Simulation summary

LDA (VWN)+U predicts that orthorhombic lithium cobalt chloride (Li2CoCl4) (space group #65) (+1.5% [010] uniaxial strain) has a largest spin moment on one atom of 2.623 μB. When unstrained Li2CoCl4 (Cmmm) is measured, the ordered moment is 2.1 μB (for Co, 1.5 K, zero-field neutron powder diffraction).
DFT-PBE predicts that monoclinic Ga3Al4P4As3 (space group #8) (at the lattice parameters of In3Al4P4As3) has a theoretical smallest direct gap of 0.646 eV.
DFT (LDA) predicts that MoN (space group P-6m2) (on the lattice of TaN) has a theoretical band gap of 0.00 eV. Measurements on unstrained MoN (P63mc) find a band gap of 0 eV (a metal, no gap).
DFT-PBEsol predicts that hexagonal cobalt selenide (CoSe) (space group #194) (at p = 1.5 GPa) has a change in volume of -0.922 %.
MACE-MPA-0 (machine-learned potential) predicts that monoclinic magnesium hafnium oxide (MgHfO3) (space group #12) has a volume of 12.8 Å³/atom.
DFT (r2SCAN) gives trigonal cadmium zinc oxide (CdZnO2) (space group #156) a volume of 14.1 Å³/atom.
SevenNet-l3i5 (machine-learned potential) gives orthorhombic chromium molybdenum nitride (CrMoN2) (space group #58) (remark: doubtful: the cells may differ in a second way, such as a distortion that only some of them made, so their differences needn't come from the stated change) an energy relative to the Cc order of -9.074 meV/atom.
PET-OMat-S (machine-learned potential) gives monoclinic cadmium mercury zinc oxide (CdHg2Zn3O6) (space group #8) (-1.5% (100) biaxial strain) an energy relative to the unstrained cell of 2.229 meV/atom and a mean in-plane stress, positive in tension of -1.576 GPa.
DFT-PBEsol gives SrCaSn2O6 (space group I-42m) a formation energy of -2.33 eV/atom.
revPBE gives trigonal ScGe2SbTe5 (space group #156) (remark: doubtful: it includes the strain energy of another functional's geometry) a formation energy of -0.39 eV/atom.
rSCAN gives a 2D form of zirconium tin sulfide (ZrSn3S8) an ionization energy of 7.03 eV.
DFT (r2SCAN) predicts that hexagonal intermetallic WMoCo6 (space group #187) has a net magnetic moment of 0.46 μB/atom.
PET-OMAD-S (machine-learned potential) gives monoclinic ZrPt3Si3Ge (space group #6) (-2% (001) biaxial strain) an energy relative to the unstrained cell of 9.855 meV/atom and a mean in-plane stress, positive in tension of -5.025 GPa.
WC predicts that OsP2 (space group Pnnm) (on the lattice of OsAs2) has a theoretical band gap of 0.52 eV. Experiment gives unstrained OsP2 (Pnnm) a band gap of 1.13 eV (powder, 298 K, diffuse reflectance).
r²SCAN+rVV10 gives orthorhombic scandium tantalum oxide (ScTaO4) (space group #30) (remark: without LO-TO splitting) a highest zone-center phonon frequency of 862 cm-1.
DFT-PBE gives orthorhombic indium boride (In2B) (space group #58) a formation energy of 0.60 eV/atom.
DFT-PBEsol gives orthorhombic manganese cobalt nickel phosphide (Mn2CoNiP2) (space group #31) a net magnetic moment of 0.85 μB/atom.
SevenNet-0 (machine-learned potential) predicts that B1 SrSe (-1.2% [001] uniaxial strain) has a volume of 31.1 Å³/atom. As measured, unstrained SrSe (Fm-3m) has a volume of 30.23 Å³/atom (diffraction).
LDA (VWN) gives orthorhombic lanthanum scandium aluminum oxide (LaScAl2O6) (space group #44) a theoretical band gap of 3.61 eV.
PET-OMAD-S (machine-learned potential) gives monoclinic titanium iridium cobalt silicide (TiIrCo2Si4) (space group #6) a volume of 12.3 Å³/atom.
HSE06@PBE gives tetragonal AgGaS2 a theoretical band gap of 2.20 eV. Experiment gives it a band gap of 2.76 eV (298 K).
DFT-PBEsol predicts that Y2NiAlO6 (space group R-3) (+2% biaxial strain in the (0001) plane) has a lattice constant a of 5.429 Å, a lattice constant c of 12.28 Å, a density of 5.715 g/cm³, a mean distance to the nearest neighbour of 1.978 Å, a shortest distance from Y to its first shell of neighbours of 2.243 Å and a longest distance from Y to its first shell of neighbours of 2.243 Å.
DFT-PBE predicts that CoAl (space group Pmm2) (started as Pm) has a density of 5.827 g/cm³, a mean distance to the nearest neighbour of 2.430 Å, a lattice constant a of 3.063 Å, a lattice constant b of 4.044 Å, a lattice constant c of 7.905 Å and a shortest distance from Co to another atom of 2.387 Å. When CoAl (Pm-3m) is measured, the density is 6.04 g/cm³ (given as specific gravity).
DFT-PBE gives SnSi3O8 (space group C2) (-2% biaxial strain in the (001) plane) (remark: doubtful) a hole mass (harmonic mean over directions) of 4.059 m_e.
PET-OMAD-S (machine-learned potential) predicts that orthorhombic Sn8STe7 (space group #47) (-3% (100) biaxial strain) has a volume of 29.0 Å³/atom.
DFT (r2SCAN) gives a 2D form of molybdenum oxide (MoO2) (biaxial in-plane strain ε = +2%) a theoretical smallest direct gap of 1.850 eV.
DFT (r2SCAN) gives rhombohedral molybdenum antimonide (Mo3Sb2) (space group #166) (at p = 9 GPa) a volume of 18.5 Å³/atom.
DFT-PBE gives PbWO5 (space group Pc) a volume of 14.5 Å³/atom.
DFT (r2SCAN) predicts that beta-Ga2O3 (space group #12) (+1% [010] uniaxial strain) has a theoretical smallest direct gap of 2.582 eV. Measurements on unstrained Ga2O3 (β, monoclinic, C2/m) find a smallest direct gap of 4.76 eV.
DFT-PBE predicts that tetragonal Sn3C2Ge (space group #119) (-0.75% [110] uniaxial strain) has a lattice constant a of 3.830 Å, a lattice constant c of 16.50 Å, a density of 6.210 g/cm³, a mean distance to the nearest neighbour of 2.313 Å, a shortest distance from Sn to its first shell of neighbours of 2.253 Å and a longest distance from Sn to its first shell of neighbours of 2.570 Å.
DFT (LDA) gives WO3 (space group P4/nmm) (+1.5% biaxial strain in the (001) plane) (remark: doubtful) a hole mass (harmonic mean over directions) of 1.706 m_e.
RPBE gives cubic hafnium arsenide (HfAs) (space group #225) an elastic constant C44 of 29.10 GPa, a Poisson's ratio (Hill average) of 0.301, a longitudinal speed of sound in a polycrystal of 4.373 km/s, a transverse speed of sound in a polycrystal of 2.334 km/s and an elastic Debye temperature of 282.7 K.